First-principles data

(100)-oriented ordered Sn0.5Si0.5O2 surface (space group Pmn21), film thickness 5.9 Å by HSE06@PBE -> computed smallest valence-to-conduction band gap at the same k-point 3.117 eV
Y2O3 (space group R-3c) by HSE06@PBE -> computed smallest valence-to-conduction band gap at the same k-point 6.299 eV [measured: Y2O3 (bixbyite, Ia-3): band gap 5.5 eV]
ordered Mo0.5W0.5S2 (space group Cm), 2D slab, 3 monolayers by HSE06@PBE -> computed smallest valence-to-conduction band gap at the same k-point 2.134 eV [measured: bulk Mo0.5W0.5S2 (alloy, 2H, P63/mmc): smallest direct gap 1.94 eV (80 K, reflectance spectroscopy)]
(11-20)-oriented InBPAs surface (space group P3m1), film thickness 3.7 Å by DFT (r2SCAN) -> computed smallest valence-to-conduction band gap at the same k-point 1.304 eV
(010)-oriented CuAuCs2O2 surface (space group C2/m), film thickness 5.8 Å by r2SCANh -> computed smallest valence-to-conduction band gap at the same k-point 1.800 eV
SbAsO4 (space group P21/m), 2D slab, 2 monolayers by r2SCAN+D3(BJ) -> computed smallest valence-to-conduction band gap at the same k-point 3.954 eV
(11-20)-oriented ordered Ba0.5Ca0.5F2 surface (space group R-3m), film thickness 4.1 Å by PW91 -> computed smallest valence-to-conduction band gap at the same k-point 5.739 eV
ordered AlP0.6Sb0.4 (space group I-4m2) by HSE06+D3(BJ) -> computed smallest valence-to-conduction band gap at the same k-point 1.605 eV
CdAs2O6 (space group P-31m), (11-20) surface, 9.8 Å film by DFT (PBEsol) -> computed smallest valence-to-conduction band gap at the same k-point 1.519 eV
SnO (space group Pmn21) by PBE+D3 (remark: doubtful: it relaxed to a cell whose proportions differ from the given one's by over 8%) -> computed smallest valence-to-conduction band gap at the same k-point 1.787 eV [measured: SnO (P4/nmm): smallest direct gap 2.5 eV]
ordered In0.5Ga0.5Se (space group R3m), 2D slab, 1L by optB88-vdW -> computed smallest valence-to-conduction band gap at the same k-point 1.717 eV
Zr3HfSe8 (space group Pmm2), sheet, 1 layer by HSE06@PBE -> computed smallest valence-to-conduction band gap at the same k-point 1.926 eV
Sr4As2O (space group I4/mmm) by HSE06@PBE -> computed smallest valence-to-conduction band gap at the same k-point 1.995 eV
MgCdS2 (space group R-3m), (11-20) surface, 15.2 Å film by HSE06@PBE -> computed smallest valence-to-conduction band gap at the same k-point 1.838 eV
(110)-oriented alpha-InCuSe2 surface, film thickness 10.2 Å by DFT (LDA) -> computed smallest valence-to-conduction band gap at the same k-point 0.500 eV [measured: bulk InCuSe2 (I-42d): band gap 1.0 eV]
Janus SnSSe (space group P3m1), sheet, 1 layer by hybrid DFT (HSE06) -> computed smallest valence-to-conduction band gap at the same k-point 2.142 eV
WMoO6 (space group Pm), sheet, 1 layer by HSE06@PBE -> computed smallest valence-to-conduction band gap at the same k-point 3.783 eV
(010)-oriented AlGa3As3Sb surface (space group Cm), film thickness 4.1 Å by HSE06@PBE -> computed smallest valence-to-conduction band gap at the same k-point 2.239 eV
(110)-oriented HfSiO4 surface (space group I41/amd), film thickness 11.6 Å by HSE06@PBE -> computed smallest valence-to-conduction band gap at the same k-point 6.390 eV
Li2ZnGeO4 (space group C2/m), (010) surface, 5.8 Å film by HSE06@PBE -> computed smallest valence-to-conduction band gap at the same k-point 4.505 eV
(0001)-oriented beta-Sn3N4 surface (space group P63/m), film thickness 3.5 Å by hybrid DFT (HSE06) -> computed smallest valence-to-conduction band gap at the same k-point 2.338 eV [measured: bulk Sn3N4 (γ, spinel, Fd-3m): band gap 1.55 eV]
cubic SrF2 by HSE06@PBE -> computed smallest valence-to-conduction band gap at the same k-point 9.107 eV
BiSnSbTe4 (space group R3m), 2D slab, 1L by DFT (LDA) -> computed smallest valence-to-conduction band gap at the same k-point 0.758 eV
Sc5InN6 (space group C2/m), (100) surface, 9.6 Å film by TPSS -> computed smallest valence-to-conduction band gap at the same k-point 0.816 eV